First-principles data

r2SCAN0 gives hexagonal perovskite Ba5Nb4O15 (at the r²SCAN equilibrium geometry) a calculated least direct gap of 5.22 eV. As measured, it has a smallest direct gap of 3.9 eV (powder, diffuse reflectance).
r²SCAN predicts that FeO [Fm-3m] has a formation energy of -1.26 eV per atom. As measured, FeO (Fm-3m) has a formation enthalpy of -272 kJ/mol (powder, tabulated thermochemical value).
r2SCANh gives α-Bi2O2(SeO3) [Aem2] a calculated least direct gap of 4.25 eV.
PBE+U gives siderite (FeCO3) [R-3c] a static dielectric constant of 8.8. In the lab, it shows a static permittivity of 6.78 (siderite, natural mineral).
vdW-DF2 predicts that MoBr3 [Pmmn] has a lattice constant a of 6.309 Å, a lattice constant b of 11.804 Å and a lattice constant c of 6.825 Å. Experimentally, MoBr3 (Pmmn) has a = 6.077, b = 11.442, c = 6.605 Å (298 K, diffraction, on the paper's own axes).
PBE+D3 predicts that LaCoGe3 [I4mm] has a formation energy of -0.68 eV per atom.
revPBE+D3 gives cubic In2O3 a formation energy of -1.56 eV per atom. Experimentally, it has a formation enthalpy of -925.79 kJ/mol (cubic, 298.15 K).
r2SCANh predicts that Zn4Si2O7(OH)2·H2O [Imm2] has a formation energy of -1.91 eV per atom. Measurements on it find a formation enthalpy of -3865 kJ/mol for Zn4Si2H4O10 (298.15 K, melt solution calorimetry).
SCAN predicts that delafossite CuGaO2 [R-3m] (remark: without LO-TO splitting) has a highest zone-center phonon of 719 cm⁻¹. As measured, it has a highest zone-centre phonon of 729 cm⁻¹ (rhombohedral delafossite, Raman spectroscopy).
LAK predicts that stannite-type Cu2CdSnSe4 has a lattice constant a of 5.965 Å and a lattice constant c of 11.694 Å. As measured, it has a = 5.832 Å (tetragonal).
HSE06 gives cubic Rb2SnBr6 a calculated band gap of 2.61 eV.
LAK predicts that LBO (LiB3O5) [Pna21] has a formation energy of -2.56 eV per atom. Experimentally, LiB3O5 (Pna21) has a formation enthalpy of -1113.7 kcal/mol for Li2B6O10, or -2.683 eV/atom (polycrystal, 298 K, solution calorimetry).